Simulation summary

[GGA-PBEsol] NaBiS2 (P-6m2), on the lattice of InBiS2: mean nearest-neighbour (NN) spacing = 2.686 Å, mean distance d_avg of the 2 nearest atoms from the Na site = 2.643 Å
[DFT-LDA] Pb3Si5 (Amm2, orthorhombic): N(E) within ~0.2 eV of EF = 0.262 states/eV per atom
[DFT-LDA] ScGe2SbTe5 (P3m1, trigonal): directionally averaged hole effective mass (harmonic mean) = 0.141 m_e
[GGA-PBEsol] rock-salt YN (Fm-3m), -4.5% uniaxial strain along [110]: total energy per atom referenced to zero strain = 29.92 meV atom⁻¹, uniaxial stress (tension positive) = -15.07 GPa
[GGA-PBE] HfZrAs3Se (P4mm, tetragonal), +3% biaxial strain in the (110) plane: N(E) within ~0.2 eV of EF = 0.201 states/eV per atom, total energy per atom referenced to zero strain = 24.84 meV atom⁻¹, direction-averaged in-plane stress σip (positive for tension) = 6.283 GPa
[GFN1-xTB (tight binding)] wurtzite InAs (P63mc, hexagonal): bulk modulus B = 53 GPa; vs lab value: InAs (F-43m): bulk modulus = 58 GPa (300 K)
[TPSS] B2NAs (R3m, rhombohedral), on the lattice of B2NP: calculated energy gap = 0.00 eV
[GGA-PBEsol] SnSi4C5 (P3m1): ΔHf = 0.05 eV per atom
[PET-OMAD-S (machine-learned potential)] SnC (R-3m) (remark: without LO-TO splitting): top zone-centre optical mode = 842 1/cm
[GGA-PBE] Ru3Pt (Pmm2, orthorhombic), +1.6% uniaxial strain along [010]: N(E) within ~0.2 eV of EF = 1.094 states/eV per atom, mean Fermi speed = 3.912 10⁵ m/s
[GW (G0W0@PBE)] Cu2ScAlO4 (P-3m1, trigonal): calculated energy gap = 3.15 eV
[DFT-LDA] PbTiO3 (Pm-3m, cubic), on the lattice of PbCrO3: calculated energy gap = 1.37 eV
[HSE] GeSnO3 (Pm-3m): calculated smallest direct gap = 3.537 eV
[LDA (VWN)] Mo2GaC MAX phase (P63/mmc, hexagonal), -1.2% biaxial strain in the (0001) plane: N(E) within ~0.2 eV of EF = 0.570 states/eV per atom
[r²SCAN] WMoN2 (P3m1, trigonal), +0.75% uniaxial strain along [0001]: mean atomic volume = 11.7 Å^3/atom
[r²SCAN] Ba2PbZr3O9 (P4/mmm), at 5 GPa (remark: doubtful): conduction-band effective mass = 0.59 m_e
[GGA-PBE] Nd3FeGaSe7 (P63, hexagonal): ΔHf = -1.59 eV per atom
[SevenNet-l3i5 (machine-learned potential)] InCuS (Cmme) (remark: doubtful: it relaxed to a cell whose proportions differ from the given one's by over 8%; without LO-TO splitting): top zone-centre optical mode = 439 1/cm
[HSE06@PBE] Ba2H3NO6 (P-62m), +3.6% biaxial strain in the (0001) plane: calculated smallest direct gap = 4.802 eV
[GGA-PBEsol] InH2F (P4/mmm, tetragonal), +1.5% uniaxial strain along [001], other dimensions held: N(E) within ~0.2 eV of EF = 0.070 states/eV per atom, total energy per atom referenced to zero strain = 2.235 meV atom⁻¹, uniaxial stress (tension positive) = 3.184 GPa
[GGA-PBE] 15R-ZnS (R3m), -3% biaxial strain in the (0001) plane: mean atomic volume = 19.3 Å^3/atom; vs lab value: unstrained ZnS (15-layer polytype, R3m): volume = 19.85 Å³/atom (diffraction)
[CHGNet 0.3.0 (machine-learned potential)] Ni4GeSi3 (P21, monoclinic), -4.5% biaxial strain in the (001) plane: mean atomic volume = 12.2 Å^3/atom
[r²SCAN] Ca2NdIn (Fm-3m, cubic): magnetization M = 1.24 μB per atom
[WC] Ga2NP (P3m1, trigonal), +3% biaxial strain in the (0001) plane (remark: doubtful: it includes the strain energy of another functional's geometry): total energy per atom referenced to zero strain = 27.45 meV atom⁻¹
[GW (G0W0@LDA)] wurtzite GaN (P63mc, hexagonal): calculated energy gap = 3.24 eV; vs lab value: band gap = 3.4 eV (hexagonal)
[GW (G0W0@PBE)] B1 ZnO, +2% uniaxial strain along [110]: calculated energy gap = 2.17 eV; vs lab value: unstrained ZnO (P63mc): band gap = 3.2 eV (bulk)
[SevenNet-0 (machine-learned potential)] In3B2AlSb6 (C222, orthorhombic) (remark: doubtful: it relaxed to a cell whose proportions differ from the given one's by over 8%; without LO-TO splitting): top zone-centre optical mode = 509 1/cm
[r2SCAN+D3(BJ)] gray Se, +1% uniaxial strain along [11-20]: mean atomic volume = 27.1 Å^3/atom; vs lab value: unstrained Se (P3221): volume = 27.10 Å³/atom (diffraction)
[HSE06@PBE] AuZn3SbO6 (R-3c, rhombohedral): calculated energy gap = 1.07 eV
[GGA-PBEsol] wurtzite CdSe (P63mc, hexagonal): bulk modulus B = 52 GPa; vs lab value: bulk modulus = 53 GPa
[GGA-PBEsol] Cs2K3NaO2Te (P-4m2, tetragonal) (remark: without LO-TO splitting): top zone-centre optical mode = 415 1/cm
[GGA-PBEsol] CdHgTe2 (P4/mmm, tetragonal): elastic Debye temperature θD = 178.3 K